[DFT (PBE)] Nb: density of states within about 0.2 eV of the Fermi energy = 1.532 states/eV per atom, mean Fermi speed = 5.543 10⁵ m/s
[TPSS] RuAl2 (space group No. 139), pressure: 10 GPa (remark: without LO-TO splitting): maximum zone-center phonon frequency (no LO-TO splitting) = 476 cm-1
[PET-OMat-S (machine-learned potential)] VGeO4 (space group No. 65): Voigt–Reuss–Hill shear modulus = 118.4 GPa, VRH Young's modulus = 299.8 GPa, isotropic Poisson ratio (VRH) = 0.266, polycrystalline longitudinal sound velocity = 8.472 km s⁻¹, transverse acoustic velocity vT in polycrystalline form = 4.786 km s⁻¹, Debye temperature derived from elastic moduli = 734.7 K
[DFT (PBE)] ferroelectric LiTaO3 (space group No. 161): mean atomic volume = 10.8 Å³ per atom [observed: volume 10.56 Å³/atom (diffraction)]
[DFT (PBE)] RhPd2 (space group No. 12): distance from rhodium to the closest atom in its first coordination shell = 2.665 angstrom, longest Rh bond length in the first coordination shell = 2.802 angstrom
[rev-vdW-DF2] WMoSeTe3 (space group No. 156), -1.2% biaxial strain parallel to (0001): strain energy = 4.017 meV atom⁻¹, average in-plane stress (tensile positive) = -2.073 GPa
[PET-MAD-S 1.6 (machine-learned potential)] TaNbO5 (space group No. 31), +2.4% biaxial strain in (001), no Poisson relaxation: strain energy = 15.91 meV atom⁻¹, average in-plane stress (tensile positive) = 7.012 GPa
[SevenNet-0 (machine-learned potential)] CdZnSn2O6 (space group No. 146), +0.5% biaxial strain parallel to (0001): mean atomic volume = 12.8 Å³ per atom
[DFT-LDA] In3Al4P3As4 (space group No. 160), uniaxially strained by +1.6% along [0001] (remark: doubtful: it includes the strain energy of another functional's geometry): strain energy = 4.219 meV atom⁻¹
[r2SCAN meta-GGA] LiIn (space group Fd-3m): lattice parameter a = 6.818 angstrom, ρ_calc = 5.104 g/cm^3, average distance from each atom to its closest neighbor = 2.952 angstrom, shortest interatomic distance involving In = 2.952 angstrom [observed: a = 6.789 Å (NaTl type), density 5.158 g/cm³ (single crystal, 293 K)]
[DFT (PBEsol)] Ga2PN (space group No. 115), pressure: 2 GPa: mean atomic volume = 15.1 Å³ per atom
[PW91] HfZrNb2O8 (space group No. 25): mean atomic volume = 11.1 Å³ per atom
[DFT-LDA] K2MnCoF6 (space group No. 123), uniaxially strained by +1.6% along [100] (remark: not the ground state): net spin moment = 0.77 Bohr magnetons per atom
[DFT (PBEsol)] KLaTi2O6 (space group No. 121), uniaxially strained by +1% along [001]: lattice parameter a = 5.450 angstrom, c = 7.930 angstrom, ρ_calc = 5.213 g/cm^3, average distance from each atom to its closest neighbor = 2.082 angstrom, distance from oxygen to the closest atom in its first coordination shell = 1.952 angstrom, longest O bond length in the first coordination shell = 1.982 angstrom
[rSCAN] ScHf2TaO8 (space group No. 82): CBM effective mass = 1.76 m_e
[DFT (PBE)] VAl5 (space group No. 167), +2% biaxial strain parallel to (0001): strain perpendicular to the (0001) plane = -0.963 %
[DFT (PBEsol)] Fe7Co (space group No. 229), -2.4% biaxial strain parallel to (001): ρ_calc = 8.730 g/cm^3, average distance from each atom to its closest neighbor = 2.405 angstrom, distance from cobalt to the closest atom in its first coordination shell = 2.405 angstrom, longest Co bond length in the first coordination shell = 2.405 angstrom, strain perpendicular to the (001) plane = 2.732 %
[PET-MAD-S 1.6 (machine-learned potential)] pyrite-type NiS2 (space group No. 205), +2% biaxial strain parallel to (001): strain energy = 3.849 meV atom⁻¹, average in-plane stress (tensile positive) = 2.209 GPa
[MACE-MPA-0 (machine-learned potential)] rock salt KF, +0.8% biaxial strain parallel to (001): lowest zone-center optical phonon frequency (negative if imaginary) = 154.2 cm-1
[MACE-MPA-0 (machine-learned potential)] Pb3Se2Te (space group P-3m1), +1.5% biaxial strain in the (0001) plane: lowest zone-center optical phonon frequency (negative if imaginary) = 20.39 cm-1
[HSE06@PBE] MgCdHf2O6 (space group No. 146): calculated bandgap energy = 5.04 eV
[DFT (PBEsol)] SrCaNb2O6 (space group Fm-3m): density of states within about 0.2 eV of the Fermi energy = 0.233 states/eV per atom, Voigt–Reuss–Hill shear modulus = 77.66 GPa, VRH Young's modulus = 205.2 GPa, elastic constant C11 = 388.2 GPa, elastic constant C12 = 92.76 GPa, elastic constant C44 = 48.97 GPa
[r²SCAN+rVV10] MoO3 (space group No. 40), at the lattice parameters of CrO3: calculated min. direct gap = 3.176 eV [observed: MoO3 (orthorhombic alpha-MoO3, Pnma): smallest direct gap 3.2 eV (nanostructure, diffuse reflectance spectroscopy)]
[DFT-LDA] PbSnBr4 (space group No. 166): bulk modulus = 24 GPa
[LAK] Pb9Si7 (space group No. 8): density of states within about 0.4 eV of the Fermi energy = 0.144 states/eV per atom
[EAM (force field)] Ag2CuAl9 (space group P4/mmm): Voigt–Reuss–Hill shear modulus = 31.42 GPa, VRH Young's modulus = 85.28 GPa, elastic constant C11 = 134.5 GPa, elastic constant C12 = 85.97 GPa, elastic constant C13 = 83.05 GPa, elastic constant C33 = 123.3 GPa
[r2SCAN meta-GGA] GaAl2N3 (space group No. 21), pressure: 2.5 GPa: lattice parameter a = 4.398 angstrom, lattice parameter b = 13.19 angstrom, c = 4.391 angstrom, ρ_calc = 4.321 g/cm^3, average distance from each atom to its closest neighbor = 1.892 angstrom, distance from gallium to the closest atom in its first coordination shell = 1.943 angstrom
[WC] alpha′-Ag3In: mean Fermi speed = 12.26 10⁵ m/s, Voigt–Reuss–Hill shear modulus = 26.74 GPa, VRH Young's modulus = 73.89 GPa, elastic constant C11 = 117.8 GPa, elastic constant C12 = 97.23 GPa, elastic constant C44 = 49.53 GPa [observed: Ag3In (alloy, P63/mmc): Young's modulus 82.3 GPa (303 K, nanoindentation)]
[SevenNet-l3i5 (machine-learned potential)] HfTi4V2N7 (space group R3m): elastic constant C44 = 128.6 GPa
[HSE06@PBE] MoTe2, sheet, +1.6% uniaxial strain in its plane, at right angles to a shortest lattice vector: calculated min. direct gap = 1.683 eV
[DFT (PBE)] Sr2PdO3 (space group No. 71): lattice parameter a = 3.586 angstrom, lattice parameter b = 4.032 angstrom, c = 12.89 angstrom, ρ_calc = 5.875 g/cm^3, average distance from each atom to its closest neighbor = 2.189 angstrom [observed: a = 3.978, b = 3.531, c = 12.824 Å (orthorhombic Sr2CuO3 type, 295 K, powder XRD, on the paper's own axes), density 6.06 g/cm³ (X-ray density, X-ray powder diffraction)]
[PW91] Ba2LaNbO6 (space group No. 12), -3% biaxial strain in (100), no Poisson relaxation: calculated min. direct gap = 3.243 eV